DFT results

PET-OMAD-S (machine-learned potential) gives AgInSe$_2$ (space group P4/nmm, #129) (+3% biaxial strain in the (001) plane) a volume of 22.7 Å³/atom. Measurements on unstrained AgInSe2 (I-42d) find a volume of 27.00 Å³/atom (diffraction).
MACE-MPA-0 (machine-learned potential) gives gamma′-Fe$_3$PdN (+3% biaxial strain in the (001) plane) a volume of 11.7 Å³/atom.
PET-MAD-S 1.6 (machine-learned potential) gives Bi2Se (space group P-3m1) a volume of 31.7 Å³/atom.
DFT-PBEsol predicts that alpha′-CoFe (+2% uniaxial strain along [111]) has a volume of 11.1 Å³/atom. In experiments on unstrained CoFe (Pm-3m), the volume is 11.66 Å³/atom (diffraction).
DFT-PBEsol predicts that polar orthorhombic HfO$_2$ (space group Pca2$_1$, #29) has a volume of 10.9 Å³/atom. When HfO2 (P21/c) is measured, the volume is 11.53 Å³/atom (diffraction).
PET-OMat-S (machine-learned potential) predicts that Pt$_2$Pd$_2$GeSi$_3$ (space group Pm, #6) has a volume of 15.6 Å³/atom.
SevenNet-l3i5 (machine-learned potential) gives Cu3Ti-type Cu$_3$Sn (+1.2% biaxial strain in the (001) plane) a volume of 14.5 Å³/atom. Measurements on unstrained Cu3Sn (Pmmn) find a volume of 14.05 Å³/atom (diffraction).
MACE-MPA-0 (machine-learned potential) predicts that LiMgHBr$_2$ (space group P2/m, #10) has a volume of 20.7 Å³/atom.
r2SCAN+rVV10 predicts that ZrGeTe (space group P4/nmm, #129) (-1.2% uniaxial strain along [001]) has a volume of 21.5 Å³/atom. Measurements on unstrained ZrGeTe (P4/nmm) find a volume of 21.42 Å³/atom (diffraction).
MACE-MPA-0 (machine-learned potential) predicts that SrPbTiSnO$_6$ (space group F-43m, #216) has a volume of 13.1 Å³/atom.
PET-OMat-S (machine-learned potential) predicts that Ta$_3$Ge$_2$Si$_4$ (space group C2, #5) (+1% uniaxial strain along [100]) has a volume of 15.4 Å³/atom.
DFT-PBEsol gives Ta$_2$W$_3$Ge$_2$Si$_8$ (space group Fmm2, #42) a volume of 14.1 Å³/atom.
rev-vdW-DF2 gives MoSeTe (space group Pm, #6) (+0.5% uniaxial strain along [001]) a volume of 23.1 Å³/atom.
DFT-PBEsol predicts that YSc$_2$In$_2$N$_5$ (space group I4/mmm, #139) has a volume of 12.5 Å³/atom.
DFT-PBEsol predicts that hexagonal CdSe has a volume of 28.0 Å³/atom. In the lab, it shows a volume of 28.05 Å³/atom (diffraction).
PBE+U predicts that MgCo$_2$Mn$_2$O$_8$ (space group Imm2, #44) has a volume of 10.6 Å³/atom.
SCAN predicts that PbMg2SeTe2 (space group Imm2) has a volume of 35.1 Å³/atom.
PET-OMat-S (machine-learned potential) gives In$_3$AlAs$_4$ (space group R3m, #160) a volume of 28.0 Å³/atom.
DFT-PBE gives Fe$_3$Co$_2$ (space group C2/m, #12) a volume of 11.5 Å³/atom.
PET-OMat-S+D3(BJ) (machine-learned potential) predicts that WMo3S6Se2 (space group Cm) (at 6 GPa) has a volume of 16.6 Å³/atom.
DFT-PBEsol predicts that FePtNi6 (space group P4/mmm) (-1.5% biaxial strain in the (001) plane) has a volume of 11.0 Å³/atom.
PET-MAD-S 1.6 (machine-learned potential) predicts that gamma-MoC (space group P-6m2, #187) has a volume of 10.4 Å³/atom.
CHGNet 0.3.0 (machine-learned potential) gives 4H-Ge (space group P63/mmc) a volume of 23.9 Å³/atom. Experimentally, Ge (Fd-3m) has a volume of 22.64 Å³/atom (298 K, diffraction).
PET-OMat-S (machine-learned potential) predicts that LaMnCo (space group Imma, #74) (-1.5% biaxial strain in the (001) plane) has a volume of 17.2 Å³/atom.